When Pt_Co⁰ in intermetallic Sc2Co3Pt [R-3m] (24-atom cell) is calculated with r2SCAN meta-GGA, the density of states within about 0.4 eV of the Fermi level is 0.596 states/eV per atom, the spin polarisation near the Fermi level is -29.94 %, the net spin moment of the cell is 12.8 μB and the largest spin moment on one atom is 1.663 μB.

We ran r2SCAN+rVV10 on the (10-11) facet of intermetallic RuCo6 [R-3] (8.3 Å film) (remark: doubtful: it includes the strain energy of another functional's geometry) and found that its surface energy is 3.02 J/m2.

When a slab model of the (001) surface of hafnium vanadium oxide HfVO4 (about 10 Å thick ({110} on the underlying tetragonal axes), with S for the outermost O) is calculated with mBEEF (remark: doubtful), the work function is 7.04 eV.

We ran vdW-DF2 on the (11-20) surface of Zr4C2SbS [P-6m2] (8.5 Å film) and found that its density of states within about 0.2 eV of the Fermi level is 0.548 states/eV per atom.

We ran HSEsol on the (101) facet of U2N2Te [I4/mmm] (3.7 Å film) (remark: doubtful) and found that its calculated band gap is 1.15 eV.

When Sn_Al (site 1 of 2) in indium aluminum phosphide InAl3P4 [P-4m2] (1 in 12) is calculated with PET-OMat-S (machine-learned potential), the substitution energy is 1.45 eV.

We ran r2SCAN meta-GGA on Al_Ga in CdGaSbTe [R3m] (1 in 7) and found that its lattice constant a is 4.448 Å, its lattice constant c is 22.33 Å, its mean distance from the doped site to its 4 nearest neighbours is 2.692 Å and its change in volume per atom is 0.090 %.

We ran r2SCAN+D3(BJ)-ATM on the (11-20) facet of iridium trioxide (IrO3) [R-3c] (12.0 Å film) and found that its work function is 6.79 eV.

When Pt_Ni⁰ (next to 4 Ni and 8 Pt) in intermetallic MoPt4Ni3 [C2/m] (32-atom cell, from the pure elements) is calculated with DFT (PBEsol) (remark: doubtful: it relaxed to a cell whose proportions differ from the given one's by over 8%), the defect formation energy is 0.23 eV.

We ran r2SCAN meta-GGA on the (11-20) facet of YH2Cl [P6/mmm] (15.2 Å film) and found that its ionization energy is 4.78 eV.

We ran DFT-LDA on Sc_Y in yttrium cobalt silicide YCoSi [P4/nmm] (1 in 8) and found that its density of states within about 0.4 eV of the Fermi level is 0.868 states/eV per atom, its net spin moment of the cell is 0.001 μB and its largest spin moment on one atom is 0.000 μB.

When intermetallic La4IrRh3Au2 [Cm] is calculated with DFT (PBEsol), the density of states within about 0.4 eV of the Fermi level is 0.618 states/eV per atom, the shear modulus (Hill average) is 23.74 GPa, the Young's modulus (Hill average) is 65.59 GPa, the highest zone-centre vibration of the computed cell is 168.4 cm⁻¹, the energy of mixing from La2Rh2Au and La2Ir2Au in the Cmmm structure is 0.108 meV/atom and the Poisson's ratio (Hill average) is 0.381.

We ran r2SCAN+D3(BJ)-ATM on Al_Zn in Sr2ZnO2I2 [C2/m] (1 in 6) and found that its net spin moment of the cell is 1 μB and its largest spin moment on one atom is 0.067 μB.

When the cesium potassium lithium antimonide CsK3Li2Sb2 [Pm] is calculated with PET-MAD-S 1.6 (machine-learned potential), the bulk modulus is 14 GPa.

We ran MS-PBEl on the (100) facet of lanthanum tin oxide LaSnO [P4/nmm] (10.1 Å film) (remark: doubtful) and found that its work function is 2.64 eV.

We ran WC on Ti4C3Bi [P6_3/mmc] and found that its density of states within about 0.4 eV of the Fermi level is 0.476 states/eV per atom.

When V_K⁰ (6-fold site) in K3NaP2O6F2 [P-3m1] (28-atom cell, from the pure elements) is calculated with r2SCAN+D3(BJ), the defect formation energy is 5.86 eV.

We ran MACE-MPA-0 (machine-learned potential) on Ir3PtGa4 [P4/mmm] and found that its shear modulus (Hill average) is 47.66 GPa, its Young's modulus (Hill average) is 133.8 GPa, its elastic constant C11 is 349.7 GPa, its elastic constant C12 is 130.4 GPa, its elastic constant C13 is 212.0 GPa and its elastic constant C33 is 292.5 GPa.

We ran HSE06 hybrid DFT on V_Sb⁰ (8-fold site) in rubidium magnesium antimonide RbMg4Sb3 [R-3m] (32-atom cell, from the pure elements) (remark: doubtful: it includes the strain energy of another functional's geometry) and found that its defect formation energy is 3.23 eV.

When Cd_Si in hexagonal molybdenum disilicide (1 in 18) is calculated with r2SCAN meta-GGA, the calculated gap between filled and empty levels is 0.000 eV.

We ran r2SCAN meta-GGA on V_Zr⁰ (13-fold site) in zirconium rhodium arsenide Zr6RhAs2 [P31m] (27-atom cell, from the pure elements) and found that its defect formation energy is 2.91 eV.

When Te_I (5-fold site) in lithium magnesium iodide Li2MgI4 [Cmmm] (1 in 16) is calculated with optB86b-vdW, the net spin moment of the cell is 0.997 μB and the largest spin moment on one atom is 0.358 μB.

When the (100) surface of TiNb3C2N2 [I4/mmm] (4.4 Å film) is calculated with HSE06 hybrid DFT (remark: doubtful: it includes the strain energy of another functional's geometry), the surface energy is 1.53 J/m2.

When In6NP3As2 [Cm] is calculated with PBEsol0+SOC, the calculated widest gap near the Fermi level is 0.981 eV and the calculated gap between filled and empty levels is 0.981 eV.

When a slab model of the (101) surface of lanthanum titanium nitride La3Ti2N6 (about 8 Å thick (on the ordered crystal's own axes)) is calculated with DFT (PBEsol), the work function is 4.05 eV.

We ran r2SCAN meta-GGA on cubic Pt3Al and found that its energy of formation is -0.72 eV/atom. As measured, Pt3Al (P4/mbm) has a formation enthalpy of -280 kJ/mol, or -0.7255 eV/atom (quoted from the de Boer 1988 and Pretorius 1991 compilations).

When Ti_Zr (site 3 of 3) in Hf2Zr6CN7 [P-1] (1 in 12) is calculated with r2SCAN meta-GGA, the lattice constant a is 3.229 Å, the lattice constant b is 7.224 Å, the lattice constant c is 8.556 Å, the mean distance from the doped site to its 6 nearest neighbours is 2.247 Å and the change in volume per atom is -1.143 %.

We ran HSE06 hybrid DFT on the (100) facet of Pb7S2Se2Te3 [P-1] (8.9 Å film) and found that its calculated band gap is 0.96 eV.

We ran DFT (PBEsol) on Co_Ti⁰ (11-fold site) in titanium cobalt sulfide Ti6CoS2 [P31m] (27-atom cell) and found that its density of states within about 0.4 eV of the Fermi level is 0.809 states/eV per atom.

We ran HSE06 hybrid DFT on the magnesium cadmium mercury selenide MgCd5Hg2Se8 [Cm] and found that its mean electron mass is 0.09 m_e.

When Ni_Al (next to 8 Al and 4 Ti) in r-TiAl2 (1 in 16) is calculated with PET-OMat-S (machine-learned potential), the substitution energy is -0.04 eV.

We ran HSE06 hybrid DFT on As_Zn in LiNbO3-type zinc metagermanate [R3c] (1 in 8) and found that its calculated widest gap near the Fermi level is 2.069 eV and its calculated gap between filled and empty levels is 0.000 eV.